Crystal & Symmetry & Case & Theory & Remark & Volume per atom [Å3/atom] & observed \\
\hline
ScBAs2 & Cm & - & PET-MAD-S 1.6 (machine-learned potential) & - & 17.5 & - \\
Zn3P2 & Ia-3 & - & MACE-MPA-0 (machine-learned potential) & - & 18.9 & Zn3P2 (P42/nmc): volume 18.59 Å³/atom (diffraction) \\
Ga$_{2}$Hg$_{2}$Mn & Fmmm, #69 & -2.4% equibiaxial strain in (001) & MACE-MPA-0 (machine-learned potential) & not the ground state & 21.0 & - \\
BiHf$_{2}$LiO$_{6}$ & I$\bar{4}$2m, #121 & under 8 GPa & CHGNet 0.3.0 (machine-learned potential) & - & 12.5 & - \\
O$_{5}$SbTa & Pmma, #51 & under 8 GPa & GGA-PBEsol & - & 13.2 & - \\
Cr$_{3}$LiSn$_{4}$Y$_{4}$ & P6$_{3}$mc, #186 & - & GGA-PBE & - & 23.4 & - \\
ordered SnS$_{0.25}$Se$_{0.25}$Te$_{0.5}$ & C2/m, #12 & - & LDA & - & 27.3 & - \\
Co$_{3}$MgNi$_{3}$Sn$_{6}$ & Cmm2, #35 & -1.6% equibiaxial strain in (001) & PET-OMat-S (machine-learned potential) & - & 16.1 & - \\